Crystal & Symmetry & System & Method & Calculated band gap [eV] & expt. \\
\hline
Sr$_{2}$AgO$_{2}$Cl & R$\bar{3}$m, rhombohedral & - & WC & 2.79 & - \\
zinc aluminum selenide (ZnAl$_{2}$Se$_{4}$) & I$\bar{4}$2m, tetragonal & - & HISS & 3.62 & ZnAl2Se4 (I-4): band gap 3.52 eV (at 13 K, by optical spectroscopy, on a single crystal) \\
ScAl2N3 & I-4m2 & +1% uniaxial strain along [001] & LDA & 2.31 & - \\
intermetallic Au$_{10}$InSn & C2/m, monoclinic & - & WC & 0.00 & - \\